Benchmark for pyrochlore-type In2Si2O7

Lattice constant a. Calculations give 9.416 Å with HSE, 9.538 Å with GGA-PBE and 9.432 Å with r²SCAN. Measurements give 9.413 Å (powder, X-ray diffraction).